With r²SCAN, we obtain for rutile GeO2 in P4_2/mnm (under uniaxial strain of -1% in the [110] direction) a unit-cell parameter a of 4.386 Å, a lattice parameter c of 2.880 Å, a density ρ of 6.272 g/cm³, a nearest-neighbor distance averaged over all atoms of 1.878 Å, a shortest center-to-vertex distance in the Ge coordination polyhedron of 1.875 Å and a distance from germanium to the furthest atom in its first coordination sphere of 1.904 Å. In experiments on unstrained GeO2 (P42/mnm), a = 4.396 Å (298 K, X-ray powder diffraction). In experiments on unstrained GeO2 (α, tetragonal, P42/mnm), the density is 6.239 g/cm³ (293 K).
Calculations on Rh3Ru in Pm-3m with PET-OMat-S (machine-learned potential) yield a formation enthalpy of 0.04 eV/atom.
With PET-OMat-S (machine-learned potential), we obtain for Sr2HfO4 in Pbam (under biaxial strain of -3% in the (001) plane) a lowest q = 0 optical phonon frequency ν_opt (minus sign if imaginary) of 49.61 1/cm.
Calculations on KTl2NbSe4 in I-42m with AM05 (remark: doubtful) yield a CBM effective mass of 0.97 m_0.
With r²SCAN, we obtain for zinc-blende BeSe in F-43m (+1.6% biaxial strain in the (110) plane, other dimensions held) a nearest-neighbor distance averaged over all atoms of 2.254 Å, a shortest center-to-vertex distance in the Se coordination polyhedron of 2.254 Å and a distance from selenium to the furthest atom in its first coordination sphere of 2.269 Å.
Calculations on ZrNbGa4 in F-43m with GGA-PBEsol yield a formation enthalpy of -0.37 eV/atom.
Calculations on In2AlP3 in P-3m1 (under biaxial strain of -1% in the (0001) plane) with r2SCAN+rVV10 yield a volume of 18.8 A^3/atom.
Calculations on post-perovskite CaSnO3 (under uniaxial strain of +2% in the [100] direction) with r2SCAN+D3(BJ)-ATM yield a theoretical minimum vertical band gap of 3.178 eV.